We ran r2SCANh on tri-α-PbO2-type zinc tantalate and found that its volume is 11 Å³/atom. Experimentally, it has a volume of 11.32 Å³/atom (diffraction).
When Sn3In4Hg2 (No. 139) is calculated with r²SCAN, the volume is 26 Å³/atom.
We ran r2SCAN+rVV10 on Cu(SCN)2 (P-1) and found that its volume is 17 Å³/atom. Measurements on it find a volume of 17.25 Å³/atom (300 K, diffraction).
We ran r2SCANh on GaAcO3 (No. 167) and found that its volume is 12 Å³/atom.
We ran r²SCAN on Ta2Hf2O9 (No. 10) and found that its volume is 14 Å³/atom.
When Mn2SrO3 (No. 36) is calculated with r2SCAN+U, the volume is 15 Å³/atom.
When LiTi2O3 (P4/mmm) is calculated with r²SCAN, the volume is 11 Å³/atom.
When AgZn2AuO4 (C2/m) is calculated with HSE06, the volume is 14 Å³/atom.
When MoO3 (molybdenum(VI) oxide) (No. 197) is calculated with r²SCAN, the volume is 13 Å³/atom. Measurements on MoO3 (Pnma) find a volume of 12.69 Å³/atom (diffraction).
When Be24Ba8O31 (No. 5) is calculated with r²SCAN, the volume is 11 Å³/atom.
We ran r²SCAN on NaBaGa3N4 (P2/m) and found that its volume is 14 Å³/atom.
When Bi3SbS6 (No. 166) is calculated with r2SCAN+rVV10, the volume is 26 Å³/atom.
We ran r2SCAN+rVV10 on CsYMnSe3 (Cmcm) and found that its volume is 30 Å³/atom.
We ran r2SCANh on MoTiIn2O8 (No. 3) and found that its volume is 12 Å³/atom.
We ran r²SCAN on Al11Cu5Li16 (No. 216) and found that its volume is 15 Å³/atom.
We ran r²SCAN on Hf3Al8N12 (No. 157) and found that its volume is 11 Å³/atom.
When Au4Ag4V (No. 139) is calculated with r²SCAN, the volume is 17 Å³/atom.
When Mo3Ti4Zn3O20 (No. 13) is calculated with r2SCANh, the volume is 11 Å³/atom.
When CrVO4 (Imma) is calculated with r2SCAN+U, the volume is 10 Å³/atom. Measurements on CrVO4 (Cmcm) find a volume of 11.38 Å³/atom (diffraction).
We ran HSE06 on SnSe2 (P-3m1) and found that its volume is 29 Å³/atom. Experimentally, it has a volume of 25.64 Å³/atom (diffraction).
We ran r2SCAN+U on V4BaO11 (No. 36) and found that its volume is 15 Å³/atom.
We ran HSE06 on BaCoS2O8 (No. 148) and found that its volume is 13 Å³/atom.
When SnRb2Cl2F2 (No. 62) is calculated with r2SCAN+rVV10, the volume is 27 Å³/atom.
When IrReWB6 (No. 40) is calculated with r²SCAN, the volume is 9 Å³/atom.